formula & space group & case & functional & result & experiment \\
\hline
IrTe$_{3}$ & R$\bar{3}$c & - & rev-vdW-DF2 & ΔH$_{f}$ -0.19 eV/atom & - \\
Sc3Ga5O12 & Ia-3d & - & r2SCAN & electron effective mass 0.89 m_e & - \\
Pb$_{3}$V$_{2}$O$_{8}$ & P$\bar{1}$ & - & r2SCAN & calculated smallest direct gap 3.27 eV; calculated band gap with SOC 3.09 eV & - \\
RbB2F7 & C2 & - & PBE0 & volume 18.5 Å³ per atom & - \\
HeAs2Se3 & Pmn21 & - & r2SCAN+rVV10 & ΔH$_{f}$ -0.08 eV/atom & - \\
LiWN$_{2}$H$_{3}$ & P$\bar{6}$m2 & - & DD-r2SCANH with spin-orbit coupling & excess of the smallest direct bandgap over the fundamental bandgap at the DD-r2SCANH level 0.31 eV & - \\
Li5Pt3B & P-62m & - & r2SCAN, from the optical spectrum & plasma frequency ω$_{p}$ of the free electrons 3.95 eV & - \\
LiGa$_{3}$ & Pm$\bar{3}$m & - & r2SCAN & r2SCAN electron-phonon resistivity at 300 K in the lowest-resistivity direction 7.23 uOhm cm & - \\
Mo$_{3}$Tc & Fm$\bar{3}$m & - & r2SCAN & net magnetic moment μ 0.00 μ_B/atom & - \\
MgSnP$_{2}$ & P$\bar{4}$m2 & - & r2SCAN & volumetric mass density 3.42 g/cm³; formation energy with respect to competing phases 19 meV/atom; atomisation energy per atom 3.33 eV/atom & - \\
TlBaBiCl$_{6}$ & P3 & - & r2SCAN+rVV10 & ΔH$_{f}$ -1.84 eV/atom & - \\
BaRhInSn$_{2}$ & I4mm & - & r2SCAN & ΔH$_{f}$ -0.61 eV/atom & - \\
LaAlSnS$_{4}$ & P2$_{1}$ & - & r2SCAN & volume 26.3 Å³ per atom & - \\
SbOCl & Ama2 & - & r2SCAN+D4 & volume 23.2 Å³ per atom & SbOCl (P21/c): volume = 22.66 Å³/atom (diffraction) \\
VCuBe$_{4}$ & F$\bar{4}$3m & - & r2SCAN & calculated energy band gap 0.00 eV & - \\
Ni$_{4}$Be$_{3}$ & P4/mmm & - & r2SCAN & net magnetic moment μ 0.00 μ_B/atom & - \\
Co$_{2}$AsTe$_{2}$ & P6$_{3}$/mmc & - & anisotropic Eliashberg theory in r2SCAN & T$_{c}$ (anisotropic Eliashberg, r2SCAN) 1.2 K & - \\
NaRhO2 & R-3m & temperature: 300 & Boltzmann equation in PET-MAD, on a structure that the potential relaxed and DFT didn't & ratio of coherences' conductivity κ$_{C}$ to total lattice thermal conductivity at 300 K (Boltzmann equation, machine-learned force field) 0.0 %; relative contribution of four-phonon processes to the scattering of heat-carrying modes at 300 K, from the Boltzmann transport equation with a machine-learned potential 10 %; MLIP-BTE mean free path Λ$_{50}$ at 50% thermal conductivity accumulation at 300 K 68.6 nm & - \\
CaLa$_{2}$Sn & P4/mmm & - & a learned potential, which relaxed it where DFT didn't & volume after relaxation with a machine-learning potential only 31.63 Å³ per atom; formation energy ΔE$_{f}$ predicted by a machine-learned interatomic potential (MLIP) for its own relaxed structure -0.456 eV/atom; ΔE$_{hull}$ from MLFF-only structural relaxation 87 meV/atom & - \\
Li2NH & P21/m & - & HSE06 & calculated smallest direct gap 4.29 eV & - \\
La2AlSi & Amm2 & - & PBEsol & ΔH$_{f}$ -0.58 eV/atom & - \\
elpasolite Cs$_{2}$KCoF$_{6}$ & - & - & HSE06 & calculated energy band gap 5.38 eV & - \\
Mg$_{5}$Hg$_{3}$ & P6$_{3}$/mcm & - & r2SCAN & hyperbolic bandwidth 0.00 eV; CIELAB chroma 1; CIELAB L* 91; a* value 0.00; colour coordinate b* 0.00; smallest principal plasma frequency ħω_p 5.17 eV & - \\
Li$_{4}$Be$_{2}$GeSi & P$\bar{6}$m2 & - & isotropic Eliashberg theory in r2SCAN & isotropic Eliashberg T$_{c}$ (r2SCAN) 0.0 K & - \\